At the r2SCANh level, VZrF₆ (space group No. 139) shows a magnetic moment per atom of 0.00 μB/atom.
At the MS2 level, VMgN₂ (space group No. 194) shows a magnetic moment per atom of 0.23 μB/atom.
In the lab, CoFe2Ge (F-43m) shows a saturation moment per atom of 1.35 μB (polycrystal, 5 K, SQUID magnetometry at 5 T). According to PBEsol+SOC, CoFe₂Ge (space group No. 123) has a magnetic moment per atom of 1.27 μB/atom.
At the r2SCAN level, SrCrO2 (space group P4/mmm) (+2% biaxial strain in the (100) plane, other dimensions held) shows a magnetic moment per atom of 0.00 μB/atom.
At the r2SCAN level, IrCo (space group I41/amd) shows a magnetic moment per atom of 0.94 μB/atom.
At the HSE06 level, WNiCoCu (space group F-43m) (on the lattice of WRhCoCu) (remark: doubtful) shows a magnetic moment per atom of 0.50 μB/atom.
At the PBEsol+SOC level, ReF₆ (space group No. 148) shows a magnetic moment per atom of 0.10 μB/atom.
At the BEEF-vdW level, NiV₃N (space group No. 221) (on the lattice of V3PtN) shows a magnetic moment per atom of 0.00 μB/atom.